Computed values

Mg4SnGeSi2O12 (#1), +2% isotropic strain within the (100) plane
functional: DFT-LDA
remark: doubtful
hole mass (harmonic mean over directions): 4.059 m_e

ScMnCo (#38), -2% isotropic strain within the (100) plane
functional: DFT (PBE)
volume: 13.5 Å³/atom

GaSe, sheet
functional: DFT (PBEsol)
computed band gap: 2.11 eV

ordered Mg0.5Zn0.5O (#166)
functional: GW (G₀W₀@PBE)
computed band gap: 4.53 eV
measured: Mg0.5Zn0.5O (alloy): band gap = 4.5 eV (film, metastable solid solution)

ZrTaC2 (R-3m)
functional: revPBE
volume: 12.1 Å³/atom

MgB2I8 (P-3m1)
functional: SevenNet-l3i5+D3(BJ) (machine-learned potential)
formation energy: -0.44 eV/atom

ScAlGa2N4 (#160)
functional: optB88-vdW
remark: doubtful: it includes the strain energy of another functional's geometry
formation energy: -1.10 eV/atom

barium hexafluoroplumbate (#166)
functional: DFT (PBEsol)
bulk modulus: 52 GPa

VZrS4, two-dimensional structure
functional: revPBE
density of states within about 0.2 eV of the Fermi level: 0.491 states/eV per atom
spin polarisation near the Fermi level: 86.16 %
largest spin moment on one atom: 0.951 μB

copper antimony disulfide (#62), +5.4% shear, axes [100] and [001]
functional: DFT (PBEsol)
mean distance to the nearest neighbour: 2.322 Å
shortest distance from S to its first shell of neighbours: 2.256 Å
longest distance from S to its first shell of neighbours: 2.490 Å

olivine lithium nickel phosphate
functional: PBE+U
net magnetic moment: 0.00 μB/atom

TaRuN2 (P-3m1)
functional: PET-OMat-S (machine-learned potential)
volume: 10.4 Å³/atom

4H-silicon
functional: rSCAN
computed band gap: 0.70 eV
measured: Si (Fd-3m): band gap = 1.1 eV (bulk)

anatase (titanium dioxide), +1% isotropic strain within the (001) plane
functional: GFN1-xTB (tight binding)
remark: without LO-TO splitting
highest zone-center phonon frequency: 515 cm-1
measured: unstrained TiO2 (anatase, I41/amd): highest zone-centre phonon = 639 cm⁻¹ (powder, Raman)

Heusler LiNi2Sn, +2% isotropic strain within the (110) plane
functional: DFT (PBE)
density: 7.268 g/cm³
mean distance to the nearest neighbour: 2.583 Å
shortest distance from Ni to its first shell of neighbours: 2.575 Å
longest distance from Ni to its first shell of neighbours: 2.671 Å
strain normal to the (110) plane: -1.631 %

GdScFe4 (F-43m), at 6 GPa
functional: DFT (PBEsol)
remark: not the ground state
density of states within about 0.2 eV of the Fermi level: 0.927 states/eV per atom
spin polarisation near the Fermi level: -10.05 %
largest spin moment on one atom: 6.653 μB